Crystal & Symmetry & System & Theory & Remark & Result & observed \\
\hline
trigonal Ga$_{3}$NPAs & P3m1 & $\mathrm{Sn_{As}}$, 1 out of 4 & PBEsol & - & unit-cell parameter a 3.680 Å; unit cell dimension c 9.323 Å; mean distance between the dopant and its 4 nearest neighbours 2.554 Å; relative change in volume per atom 1.788 % & - \\
cubic LaB$_{6}$ (lanthanum hexaboride) & Pm-3m & $\mathrm{Y_{La}}$, 1 out of 8 & PBEsol & - & unit-cell parameter a 4.124 Å; mean distance between the dopant and its 24 nearest neighbours 3.023 Å; relative change in volume per atom -0.462 % & - \\
beta-strontium disilicide & - & - & PBEsol+D3(BJ) & doubtful: it includes the strain energy of another functional's geometry & ΔE$_{f}$ -0.49 eV per atom & formation enthalpy = -120.9 kJ/mol (298 K, Knudsen effusion mass spectrometry and weight loss) \\
orthorhombic germanium monosulfide & Pnma & 2D sheet, 1 ML & HSE06@PBE & - & computed minimum direct band gap 2.463 eV & bulk GeS (Pnma): smallest direct gap = 1.59 eV (single crystal, 295 K, photoreflectance) \\
tetragonal ordered Hf$_{0.25}$Zr$_{0.5}$Ti$_{0.25}$N & P4/mmm & - & r2SCAN & - & DOS within ~0.4 eV of E$_{F}$ 0.403 states/eV per atom & - \\
monoclinic Sn$_{3}$SiGe$_{2}$C$_{6}$ & Cm & $\mathrm{Ga_{Ge}}$, 1 out of 6 & PBE & - & computed largest gap near E$_{F}$ 1.278 eV; computed HOMO-LUMO gap 0.000 eV & - \\
TaS$_{2}$ (tantalum disulfide) & - & 2D sheet & r2SCAN & doubtful & DOS within ~0.4 eV of E$_{F}$ 0.602 states/eV per atom & - \\
SnBi2Te4 & - & I substituting for Te (6-fold site) in a sheet, 25% I & PBEsol & - & computed largest gap near E$_{F}$ 0.666 eV; computed HOMO-LUMO gap 0.000 eV & - \\
rhombohedral ordered GeTe$_{0.25}$S$_{0.75}$ & R3m & - & MACE-MPA-0 (machine-learned potential) & - & atomic volume 25.5 Å^3/atom & - \\
tetragonal Ti$_{2}$CN & P4/mmm & (110)-oriented surface, film 8.6 angstroms in thickness & PW91 & doubtful: it includes the strain energy of another functional's geometry & surface energy γ 1.46 J m-2 & - \\
zinc-blende gallium antimonide & F-43m & $\mathrm{Sn_{Sb}}$, 1 out of 16 & PBEsol & - & unit-cell parameter a 6.110 Å; mean distance between the dopant and its 4 nearest neighbours 2.604 Å; relative change in volume per atom -0.218 % & - \\
rhombohedral ordered Si$_{0.5}$Ge$_{0.5}$ & R3m & +2.4% biaxial epitaxial strain on (0001), i.e. {111} referred to the cubic parent cell & LDA & - & computed HOMO-LUMO gap 0.000 eV & - \\
rhombohedral InBNSb & R3m & (11-20)-oriented surface, film 5.4 angstroms in thickness & r2SCAN & - & surface energy γ 0.60 J m-2 & - \\
orthorhombic Sn$_{5}$ZnO$_{6}$ & Pmm2 & - & PBE+D3(BJ) & - & softest optical mode frequency at q = 0 (negative if unstable) 48.90 cm⁻¹; relative permittivity ε$_{r}$ (electronic contribution, averaged over directions) 7.566 & - \\
rhombohedral La$_{2}$SbBi & R-3m & (11-20)-oriented surface, film 9.2 angstroms in thickness & PBEsol & - & surface energy γ 0.99 J m-2 & - \\
Ge2Si & P3m1 & neutral Ge vacancy (site 7 of 8), 36-atom cell & HSE06 & doubtful: the moment doesn't fit the electron count, so bands are partly filled on this k-mesh & computed HOMO-LUMO gap 0.000 eV; total magnetic moment per cell 1 μB; largest local spin magnetic moment μ$_{spin}$ 0.122 μB & - \\
tetragonal BaMn$_{2}$P$_{2}$ & I4/mmm & (101)-oriented surface, film 7.2 angstroms in thickness & vdW-DF-C09 & - & DOS within ~0.2 eV of E$_{F}$ 0.788 states/eV per atom; spin polarization around the Fermi energy -54.90 %; largest local spin magnetic moment μ$_{spin}$ 2.827 μB & - \\
CoNiAs2 & Pnnm & - & SevenNet-0 (machine-learned potential) & - & ΔE$_{f}$ -0.31 eV per atom & - \\
monoclinic PdNb$_{2}$S$_{6}$ & C2/m & 2D sheet, 2L & PBE+D3(BJ) & - & average nearest-neighbour interatomic distance 2.401 Å; thickness excluding van der Waals radii 9.393 Å; average interlayer spacing 5.725 Å & - \\
tetragonal TiNiSi$_{2}$ & P4/mmm & $\mathrm{Nb_{Ti}}$, 1 out of 8 & PBEsol & - & unit-cell parameter a 3.784 Å; unit cell dimension c 3.499 Å; mean distance between the dopant and its 12 nearest neighbours 2.650 Å; relative change in volume per atom 0.718 % & - \\
InGaPAs & Cm & (010) surface, 6.2 Å film & r2SCAN & - & E$_{vac}$ − E$_{CBM}$ 4.30 eV & - \\
MoP2 & Cmc21 & (010) surface, 22.3 Å film & PBEsol & - & DOS within ~0.2 eV of E$_{F}$ 0.218 states/eV per atom & - \\
fcc cobalt & - & (001)-oriented surface, film 5.3 angstroms in thickness & PBE & - & surface energy γ 2.58 J m-2 & Co (Fm-3m): mean surface energy = 1.95 J/m² (solid-vapour, near melting point) \\
tetragonal Fe$_{2}$CoNi & P4/mmm & (110)-oriented surface, film 6.8 angstroms in thickness & LDA & - & magnetic moment 1.62 μ_B/atom & - \\
trigonal Si$_{3}$Ge$_{2}$Sn & P3m1 & $\mathrm{Vac_{Si}}^{0}$ (next to 1 Si and 3 Sn), calculated in a cell of 24 atoms & PBE & - & computed HOMO-LUMO gap 0.000 eV & - \\
monoclinic ordered FeS$_{0.5}$Se$_{0.5}$ & P2$_{1}$/m & - & rVV10 & doubtful & atomic volume 17.7 Å^3/atom & - \\
monoclinic ordered PtGe$_{0.5}$Si$_{0.5}$ & P2$_{1}$/m & (010)-oriented surface, film 3.6 angstroms in thickness & PBEsol & - & surface energy γ 1.15 J m-2 & - \\
FeB-type zirconium monogermanide & - & (100)-oriented surface, film 14.0 angstroms in thickness & PBE & - & work function φ 2.71 eV & - \\
monoclinic Ga$_{4}$Al$_{2}$As$_{5}$Sb & Pm & $\mathrm{Bi_{Sb}}$, 1 out of 4 & PBEsol & - & unit-cell parameter a 7.054 Å; cell length b 4.063 Å; unit cell dimension c 9.978 Å; mean distance between the dopant and its 4 nearest neighbours 2.654 Å; relative change in volume per atom 0.557 % & - \\
orthorhombic NbMoN$_{2}$ & Pmm2 & $\mathrm{C_{N}}$ (next to 2 Mo and 4 Nb), 12.5% C-doped & PW91 & - & DOS within ~0.4 eV of E$_{F}$ 0.330 states/eV per atom & - \\
orthorhombic InI (indium(I) iodide) & Cmcm & (001)-oriented surface, film 9.4 angstroms in thickness & HSE06 & - & E$_{vac}$ − E$_{CBM}$ 3.28 eV & - \\
cubic perovskite rubidium zinc fluoride & Pm-3m & $\mathrm{Vac_{Zn}}^{0}$, pure-element reservoirs, 35-atom supercell & r2SCAN & - & formation energy E$_{f}$ 7.65 eV & - \\